Simulation summary

## frankdicksonite (barium fluoride), initially fluorite-type
r2SCAN meta-GGA results
remark: without LO-TO splitting
highest-frequency Γ mode without LO–TO splitting: 244 1/cm
lab value: highest zone-centre phonon = 240.9 cm⁻¹ (fluorite, single crystal, 300 K, Raman spectroscopy)

## Ca₄OS₃ (space group Pmn2₁), strained +2.4% in shear between [100] and [010]
HSE06 hybrid DFT results
lowest zone-center optical phonon frequency (negative if imaginary): 48.43 1/cm

## InGaAsSb (space group Pmm2), ε_[100] = -4.5%, uniaxial
DFT-LDA results
lowest zone-center optical phonon frequency (negative if imaginary): 30.08 1/cm

## Mg₂Hg₂S₃Se (space group P3m1), with the lattice vectors of Mg₂Cd₂S₃Se
r2SCAN meta-GGA results
lowest zone-center optical phonon frequency (negative if imaginary): 20.97 1/cm

## Sn₃Se₄Te₂ (space group P-3m1)
BEEF-vdW results
ΔHf: -0.23 eV atom⁻¹

## WC-type tantalum monocarbide (space group P-6m2), strained +2.25% in shear between [11-20] and [1-100]
r2SCAN meta-GGA results
mean nearest-neighbour (NN) spacing: 2.260 angstrom
shortest center-to-vertex distance in the C coordination polyhedron: 2.260 angstrom
longest C bond length in the first coordination shell: 2.274 angstrom

## lithium zinc fluoride (Li₂ZnF₄) (space group I4/mmm)
PET-MAD-S 1.6 (machine-learned potential) results
lowest zone-center optical phonon frequency (negative if imaginary): -239.3 1/cm

## Na₂CdGeS₄ (space group I-4)
AM05 results
computed energy band gap: 2.30 eV

## CaF2-type cobalt disilicide, under biaxial strain of +2% in the (111) plane, other dimensions fixed
LDA (VWN) results
electronic density of states near the Fermi level (within about 0.2 eV): 0.364 states/eV per atom
mean Fermi velocity ⟨vF⟩: 7.165 10⁵ m/s

## SnPbZn2SeTe3 (space group Pm)
DFT (PBEsol) results
atomic volume: 30.0 Å^3/atom

## LaCuOTe (space group P4/nmm)
HISS results
remark: without LO-TO splitting
highest-frequency Γ mode without LO–TO splitting: 433 1/cm

## BaAu₂SnS₂Se₂ (space group C2)
DFT (PBEsol) results
computed Eg^dir: 0.637 eV

## Sr-Mg-Cd-Zn compound SrMgCd₂Zn₂ (space group P-3m1)
DFT-LDA results
electronic density of states near the Fermi level (within about 0.2 eV): 0.454 states/eV per atom

## W-Cu-Ag-Al compound W₄CuAgAl₆ (space group C2/m)
DFT (PBEsol) results
lowest zone-center optical phonon frequency (negative if imaginary): -30.32 1/cm

## CaBi2O6 (space group P-31m)
r2SCAN meta-GGA results
remark: without LO-TO splitting
highest-frequency Γ mode without LO–TO splitting: 578 1/cm

## calcium ruthenium silicide (CaRuSi₂) (space group P4/mmm)
PET-OMAD-S (machine-learned potential) results
stiffness matrix element C44: 72.95 GPa
polycrystalline Poisson's ratio ν (Hill average): 0.268
longitudinal acoustic velocity (polycrystalline average): 6.151 km s⁻¹
polycrystalline transverse sound velocity: 3.466 km s⁻¹
θD^el: 455.9 K